Simulation summary

At the optB88-vdW level, Mo3 Ta1 [No. 71] shows a D(E) averaged from about 0.4 eV below to about 0.4 eV above EF of 0.526 states/eV per atom. According to DFT-LDA, Co6 Mo1 Ni3 Ti2 [No. 160] has a D(E) averaged from about 0.4 eV below to about 0.4 eV above EF of 0.999 states/eV per atom. According to DFT (r2SCAN), Pd1 Si2 Ti2 (100) [No. 127] (t_film = 9.3 Å) has an electron work function of 3.7 eV. At the DFT (PBEsol) level, Ge3 Si1 Sn3 [No. 8] shows a D(E) averaged from about 0.4 eV below to about 0.4 eV above EF of 0.082 states/eV per atom. When SrCO3 (Pnma) is measured, the volume is 12.76 Å³/atom (diffraction). At the DFT (PBEsol) level, strontium carbonate [No. 155] shows a volume per atom of 14 Å3/atom. According to GW (G₀W₀@r²SCAN), a neutral native I interstitial (I_i) in Co1 I4 Rb2 [No. 11] (28 atoms per supercell) has a calculated maximum gap around the Fermi energy of 1.775 eV and a calculated ε(lowest unoccupied) − ε(highest occupied) of 1.775 eV. At the SOGGA level, a neutral C interstitial in IrCu7 [Fm-3m] (32-atom cell) shows a D(E) averaged from about 0.4 eV below to about 0.4 eV above EF of 0.388 states/eV per atom. At the DFT (PBEsol) level, sodium copper trifluoride (001) [No. 62] (t_film = 8.1 Å) (remark: doubtful: the cell isn't fully relaxed) shows a maximum local spin moment of 0.694 μ_B. According to DFT (PBEsol), Hg1 Mg1 S1 Se1 Te6 Zn6 [No. 8] has a directionally averaged hole effective mass (harmonic mean) of 0.192 m_e and a formation energy referenced to the Cm phases of Mg2Zn6SeSTe6 and Hg2Zn6SeSTe6 of -2.189 meV/atom. At the r²SCAN-L level, a neutral vacant Ga site (VGa) (10-fold site) in Ag3 Ga9 Sr1 [No. 2] (26 atoms per supercell) shows a D(E) averaged from about 0.4 eV below to about 0.4 eV above EF of 0.325 states/eV per atom. According to DFT (r2SCAN), substitutional Ti on the Al site (TiAl) in yttrium orthoaluminate perovskite (site fraction 1/8) has a substitution energy E_sub of 0.9 eV. According to HISS, Al3 Ge2 Ni1 Sr3 [No. 189] has a compression modulus of 59 GPa. At the SCAN+rVV10 level, Na2 Pd1 Se2 (100) [No. 36] (t_film = 3.7 Å) shows an ionisation energy of 4.2 eV. At the DFT (r2SCAN) level, Ag1 Mg1 Pt1 Zr1 (110) [No. 216] (t_film = 4.6 Å) shows a mean nearest-neighbour distance of 2.748 Å, a distance between the top and bottom atomic planes of the slab of 3.425 Å and a shortest interatomic contact of 2.576 Å. According to HSEsol+SOC, Ba1 O3 [No. 41] has a calculated band-gap energy of 4.2 eV. According to r²SCAN+SOC, a neutral vacant Cu site (VCu) in Au1 Cu4 Zr1 [No. 216] (24 atoms per supercell) has a D(E) averaged from about 0.4 eV below to about 0.4 eV above EF of 0.412 states/eV per atom. According to DFT (r2SCAN), a neutral vacant Sc site (VSc) (next to 10 Sc and 2 Y) in Sc7 Y1 [No. 225] (32-atom simulation cell, Y-rich chemical potentials) has an E_f of 2.0 eV. At the r²SCAN+D3(BJ) level, a neutral vacant O site (Va_O) (next to 1 Mo, 1 Nb and 1 V) in Mo2 Nb1 O8 V1 [No. 65] (24-atom cell, μi = μi(pure element)) (remark: not the ground state; doubtful: it includes the strain energy of another functional's geometry) shows an E_f of 5.7 eV. According to DFT-LDA, TaNbS4 [Pm] (remark: doubtful: it includes the strain energy of another functional's geometry) has a formation energy referenced to the R3m phases of TaS2 and NbS2 of -0.844 meV/atom. According to rVV10, a 2D slab of antimony phosphide [No. 160] (thickness of 3 layers) has a calculated band-gap energy of 0.0 eV. According to r²SCAN+D3(BJ), AlSe [R-3m] has a c44 of 8.42 GPa and a Hill-averaged Poisson ratio of 0.251. At the DFT (r2SCAN) level, C5 Ta2 Zr4 [No. 12] shows a D(E) averaged from about 0.4 eV below to about 0.4 eV above EF of 0.279 states/eV per atom. According to DFT-LDA, Pd1 Ti1 Zn2 [No. 216] (remark: doubtful: it includes the strain energy of another functional's geometry) has a formation enthalpy of -0.4 eV/atom. According to DFT (r2SCAN), a neutral vacant Si site (VSi) in ThCr2Si2-type LaCo2Si2 (25 atoms per supercell) has an average outward displacement of the defect's nearest neighbors of 0.084 Å and a maximum atomic displacement in the host lattice of 0.128 Å.